formula	space group	system	theory	remark	maximum zone-center phonon frequency (no LO-TO splitting) [cm-1]	measured
MgO	F-43m	on the lattice of ZnO	PBEsol	without LO-TO splitting	507	unstrained MgO (rocksalt, Fm-3m): highest zone-centre phonon 396.5 cm⁻¹ (single crystal, 295 K, infrared reflectance)
B2AsSb	P-4m2	-	LDA	without LO-TO splitting	684	-
cubic GaY₃N₄	P4̄3m	-	SevenNet-l3i5 (machine-learned potential)	without LO-TO splitting	574	-
Cd3Y2Pb3	P-6m2	-	PET-OMat-S (machine-learned potential)	without LO-TO splitting	155	-